Crystal & Space group & Case & Theory & Result & expt. \\
\hline
sodium trifluoroberyllate & Pm-3m & - & PBE0 & calculated bandgap 10.90 eV & - \\
K2Ni(SeO3)2 & R-3m & - & r2SCAN & site magnetic moment (max.) 1.67 Bohr magnetons; J_s 0.00 T; magnetic energy difference ΔE = E_other − E_FM (lowest-energy other order) -11 meV per magnetic atom & - \\
lithium hexafluorosilicate & P42/mnm & - & HSE06 & cell volume per atom 9.7 Å^3/atom & - \\
AgCd2CsTe3 & P42/mmc & - & r²SCAN+rVV10 & total magnetic moment per atom 0.00 μB/atom & - \\
SiHClF2 & Cmc21 & - & optB86b-vdW & ρ_calc 1.85 g/cm3; E_hull (compound itself excluded from the hull) 6 meV per atom & - \\
F5MnW & Cm & - & r²SCAN+U & ρ_calc 5.58 g/cm3 & - \\
FeN2Th & P4/mmm & - & r2SCAN & total magnetic moment per atom 0.68 μB/atom & - \\
C49 zirconium disilicide & - & - & PBE & ΔE_f -0.66 eV per atom & formation enthalpy = -159.4 kJ/mol (orthorhombic, 298 K) \\
Mg2NbN3 & C2/m & compare: structure & LDA & volume V calculated within the local density approximation (LDA) 10.05 Å^3/atom; E_form calculated within the LDA -1.328 eV per atom & - \\
ordered In0.5Al0.5P & Cm & - & DD-r²SCANH with spin-orbit coupling & E_g^dir − E_g (DD-r2SCANH) 0.10 eV & - \\
antiperovskite BiCa3N & Pm-3m & - & HSE06 & cell volume per atom 23.4 Å^3/atom & volume = 23.36 Å³/atom (diffraction) \\
BBa2CaN3 & P4/mmm & - & r2SCAN & total magnetic moment per atom 0.00 μB/atom & - \\